Computed values

LDA run on orthorhombic RbCuZnSe2 (Cmme, No. 67) (remark: doubtful: it includes the strain energy of another functional's geometry) finished: enthalpy of formation = -0.61 eV per atom
r²SCAN+D3(BJ) run on rhombohedral TiTeHBr (R3m, No. 160), same cell size and shape as ZrTeHBr finished: average nearest-neighbor distance = 2.444 Å, average of the 3 shortest interatomic distances from the Ti site = 2.121 Å
MS-B86bl run on cubic HfPtNiZn (F-43m, No. 216), biaxially strained by +2% in the (111) plane finished: volume = 15.3 A^3/atom
WC run on InAlP2 (P-4m2), +3% biaxial strain in the (001) plane finished: calculated band-gap energy = 1.48 eV; vs measured: Al0.5In0.5P (alloy, F-43m): smallest direct gap 2.69 eV (film, 5 K)
PBEsol run on MgNa2SiSe4 (I-42m) finished: enthalpy of formation = -0.86 eV per atom
optB86b-vdW run on CrVO4-type indium phosphate (remark: doubtful: it relaxed to a cell whose proportions differ from the given one's by over 8%) finished: volume = 11.6 A^3/atom; vs measured: volume 11.75 Å³/atom (diffraction)
PBEsol run on monoclinic LuH2Se2Cl (P2_1/m, No. 11) (remark: without LO-TO splitting) finished: highest optical phonon frequency at Γ = 2269 cm-1
MACE-MPA-0 (machine-learned potential) run on cubic lithium potassium sulfate (F-43m, No. 216) finished: volume = 16.7 A^3/atom; vs measured: KLiSO4 (P63): volume 14.12 Å³/atom (diffraction)
HSE06 run on BSi2As (I-42d), +1.5% biaxial strain in the (001) plane, other dimensions held finished: average nearest-neighbor distance = 2.135 Å, shortest As–neighbor distance in the first coordination shell = 2.410 Å, longest As bond length in the first coordination shell = 2.410 Å
PET-MAD-S 1.6 (machine-learned potential) run on Al4P3Sb (R3m), -1.2% uniaxial strain along [0001] finished: elastic strain energy = 1.426 meV atom⁻¹, stress along the uniaxial loading direction (positive for tension) = -1.631 GPa
HSE06 run on chalcopyrite-type zinc germanium phosphide, biaxially strained by +1% in the (110) plane finished: calculated band-gap energy = 1.96 eV; vs measured: unstrained ZnGeP2 (chalcopyrite, I-42d): band gap 2.2 eV (298 K)
PBEsol run on Zn3InAlSe5S (R3) finished: S-wave velocity of the polycrystalline material = 2.203 km/s, elastic Debye temperature θD = 255.4 K
rVV10 run on triclinic Hf2TeSeS8 (P-1, No. 2) finished: volume = 23.3 A^3/atom
HSE06 run on Y6C2NO3 (C2/m) finished: calculated band-gap energy = 0.00 eV
PBEsol run on hexagonal Rh3Cd (P6_3/mmc, No. 194) finished: minimum optical phonon frequency ω_min at the Γ point (imaginary modes negative) = 75.00 cm-1, phonon-limited basal-plane resistivity at 300 K = 25.59 μΩ-cm, 300 K lattice-scattering resistivity along c = 45.51 μΩ-cm, λ = 0.468, mean free path of electrons at 300 K = 3.821 nm
PBEsol run on rhombohedral BiInS2 (R3m, No. 160) finished: enthalpy of formation = -0.36 eV per atom
PET-OMat-S (machine-learned potential) run on tetragonal Ti2W2C3 (I4/mmm, No. 139) finished: enthalpy of formation = -0.42 eV per atom
r2SCAN run on anatase-type zirconia (I4_1/amd, No. 141), biaxially strained by +1.2% in the (110) plane finished: minimum optical phonon frequency ω_min at the Γ point (imaginary modes negative) = 125.4 cm-1, isotropic average of the lattice thermal conductivity tensor at 300 K = 14.32 W/mK, basal-plane (⊥ c) lattice thermal conductivity at T = 300 K = 17.05 W/mK, c-axis lattice thermal conductivity at 300 K = 8.859 W/mK, average lattice thermal conductivity of the isotopically pure crystal at 300 K = 14.47 W/mK; vs measured: unstrained ZrO2 (fluorite, Fm-3m): thermal conductivity 2.1 W/(m K); unstrained ZrO2 (phase not stated): thermal conductivity 1.97 W/(m K)
PET-MAD-S 1.6 (machine-learned potential) run on SrGe2Bi (P4/mmm) finished: minimum optical phonon frequency ω_min at the Γ point (imaginary modes negative) = -96.12 cm-1
B3LYP run on rhombohedral KLuO2 (R-3m, No. 166) finished: volume = 15.8 A^3/atom
HSE06 run on Ga5AlSb4As2 (P3m1) finished: electronic DOS in a window of about ±0.4 eV centered on the Fermi energy = 0.035 states/eV per atom, VRH shear modulus G = 34.15 GPa, Hill Young's modulus EH = 84.78 GPa, C11 = 100.2 GPa, C12 = 32.28 GPa, C13 = 26.39 GPa
PBEsol run on RbYS2 (R-3m), at 1 GPa finished: volume = 25.9 A^3/atom; vs measured: RbYS2 (R-3m) at ambient pressure: volume 26.95 Å³/atom (302 K, diffraction)
LDA run on orthorhombic TaAl2 (Cmcm, No. 63) finished: electronic DOS in a window of about ±0.2 eV centered on the Fermi energy = 0.342 states/eV per atom
r2SCAN run on monoclinic ordered Ge0.625Si0.375 (Pm, No. 6), biaxially strained by +2.4% in the (001) plane finished: length of lattice vector a = 6.643 Å, b lattice parameter = 4.024 Å, unit-cell parameter c = 6.736 Å, density = 4.126 g/cm³, average nearest-neighbor distance = 2.417 Å, shortest Si–neighbor distance in the first coordination shell = 2.396 Å
HISS run on tetragonal HfV2O4 (I4_1/amd, No. 141) finished: magnetization M = 0.00 μB/atom
PET-MAD-S 1.6 (machine-learned potential) run on trigonal lithium hexafluorobismuthate (P312, No. 149) finished: volume = 13.0 A^3/atom; vs measured: LiBiF6 (R-3): volume 13.55 Å³/atom (diffraction)
AM05 run on L12 Ni3Sn (Pm-3m, No. 221) finished: minimum optical phonon frequency ω_min at the Γ point (imaginary modes negative) = 150.3 cm-1
PBEsol run on trigonal ordered Cd0.2Zn0.8Te (P3m1, No. 156) (remark: doubtful) finished: orientationally averaged electronic relative permittivity εr,∞ = 8.813, polarization-averaged long-wavelength refractive index = 2.969
r2SCAN run on tetragonal silicon carbide (P4_2/mnm, No. 136) (remark: without LO-TO splitting) finished: highest optical phonon frequency at Γ = 927 cm-1; vs measured: SiC (3C (zinc blende), F-43m): highest zone-centre phonon 797.5 cm⁻¹ (292 K, FTIR reflectance)
r2SCAN run on orthorhombic Y2ScInN4 (Pmmm, No. 47), under 5 GPa pressure finished: length of lattice vector a = 3.347 Å, b lattice parameter = 4.698 Å, unit-cell parameter c = 6.669 Å, density = 6.233 g/cm³, average nearest-neighbor distance = 2.331 Å, shortest In–neighbor distance in the first coordination shell = 2.349 Å
LDA run on hexagonal YRu2Ga3 (P6/mmm, No. 191) finished: electronic DOS in a window of about ±0.2 eV centered on the Fermi energy = 1.001 states/eV per atom
PBEsol run on Ga5P2As2Sb (R3m), +0.5% biaxial strain in the (10-10) plane (remark: without LO-TO splitting) finished: highest optical phonon frequency at Γ = 355 cm-1